Crystal & Symmetry & Case & Functional & Result & observed \\
\hline
CuKS & Cmcm, orthorhombic & - & r2SCAN+rVV10 & shear modulus 11 GPa; Young's modulus 29 GPa & - \\
Ag2Te & Fd-3m & - & r2SCAN+rVV10 & volume 25.0 Å³ per atom & Ag2Te (P21/c): volume = 22.58 Å³/atom (295 K, diffraction) \\
Ga2Te3 & Pnnm & - & r2SCAN+rVV10 & calculated band gap 0.59 eV & Ga2Te3 (defect zincblende, F-43m): band gap = 1.35 eV \\
Rh3Co3Ta2 & Im-3m, cubic & hydrogen interstitial defect (H_i) & r2SCAN & binding energy of one added H atom 0.38 eV; volume that one added H atom takes up 0.5 Å³; change of the cell's net moment with one H atom added -1.28 μB; net moment lost on adding one H atom 1.28 μB & - \\
BiPt4Pd4 & I4/mmm, tetragonal & - & r2SCAN+rVV10 & bulk modulus 208 GPa & - \\
TiLuSi & P4/nmm, tetragonal & - & r2SCAN & shear modulus 64 GPa; Young's modulus 159 GPa & - \\
Al2Ga2ZnMgTe2Se6 & P1, triclinic & - & r2SCAN+rVV10 & formation energy -0.84 eV per atom & - \\
La2UO6 & P212121 & - & r2SCAN & volume 16.3 Å³ per atom & - \\
Ag2Al2O5 & C2/m & - & r2SCAN & calculated band gap 0.30 eV & - \\
ordered Hf0.5Ti0.5Ga2(001) surface & I-4m2, tetragonal & - & r2SCAN & surface energy 1.38 J/m² & - \\
IrZr24O47 & P1, triclinic & - & PBEsol & volume 11.7 Å³ per atom & - \\
In7ScO12 & R-3, rhombohedral & - & r2SCAN & shear modulus 71 GPa; Young's modulus 187 GPa & - \\
SnHf3O8 & P2/c, monoclinic & oxygen monovacancy (V_O) & r2SCAN, against HSE06's band edges & O vacancy's donor level below the conduction-band bottom 2.91 eV; defect's deepest level, from the nearer band edge 2.91 eV; defect's acceptor level, above the valence-band top 4.58 eV & - \\
ordered TaTe1.5S0.5(0001) surface & P-3m1, trigonal & - & r2SCAN+rVV10 & surface energy 0.19 J/m² & - \\
MgTe & Fm-3m, cubic & - & HSE06 & calculated least direct gap 3.09 eV; calculated band gap with spin-orbit coupling 0.77 eV & MgTe (F-43m): band gap = 3.6 eV; MgTe (phase not stated): band gap = 3.49 eV \\
Th3La5Ge6(2-10) surface & P1, triclinic & - & r2SCAN & surface energy 1.07 J/m² & - \\